Simulation summary

As4P3Br3, 2D sheet, +1.2% uniaxial strain along a shortest lattice vector by HSE06@PBE -> calculated band gap 1.4 eV
TiCoSi (P-62m, #189), -2% uniaxial strain along [1-100] by PBE -> calculated band gap 0.0 eV
14H-silicon carbide, -1.2% biaxial strain in the (0001) plane by MEAM (force field) -> average volume per atom 10 Å³/atom; vs measured: unstrained SiC (P3m1): volume = 10.35 Å³/atom (diffraction)
ordered MgS0.5Te0.5 (P3m1, #156) by PBEsol -> frequency of the lowest Γ-point optical mode (negative values denote imaginary frequencies) 59.80 1/cm
NiPt (P4/mmm), on the lattice of NiFe by r²SCAN -> density of states within about 0.2 eV of the Fermi energy 0.944 states/eV per atom, Fermi velocity averaged over the Fermi surface 4.479 10⁵ m/s, spin polarisation near the Fermi level -49.84 %, largest atomic spin magnetic moment 0.683 Bohr magnetons; vs measured: unstrained Ni0.5Pt0.5 (alloy, Fm-3m): ordered moment = 0.28 μB (for Ni, magnetic diffuse neutron scattering)
Pd4Au3Ag2Sn3 (P-3m1, #164), -1.2% biaxial strain in the (11-20) plane by PBEsol -> density of states within about 0.4 eV of the Fermi energy 0.390 states/eV per atom, strain energy per atom 2.648 meV atom⁻¹, average in-plane stress (σxx + σyy)/2 (tensile > 0) -2.182 GPa
ordered W0.5Mo0.5Te2, 2D sheet by r²SCAN -> electron affinity 3.8 eV
Au3In2Sb (C2/m) by PET-OMAD-S (machine-learned potential) (remark: without LO-TO splitting) -> highest phonon wavenumber at q = 0 (without LO–TO splitting) 150 1/cm
In2SSe2 (P-3m1), +1% biaxial strain in the (0001) plane by LDA -> strain energy per atom 1.781 meV atom⁻¹, average in-plane stress (σxx + σyy)/2 (tensile > 0) 1.216 GPa
ordered Sn1.5Si1.5P4 (P-6, #174) by PBEsol -> average volume per atom 25 Å³/atom
MoSb2 (Pnnm, #58) by LAK -> density of states within about 0.4 eV of the Fermi energy 0.679 states/eV per atom
MnSeO4 (manganese selenate) (Cmcm, #63) by rev-vdW-DF2 -> magnetization M 0.8 μ_B/atom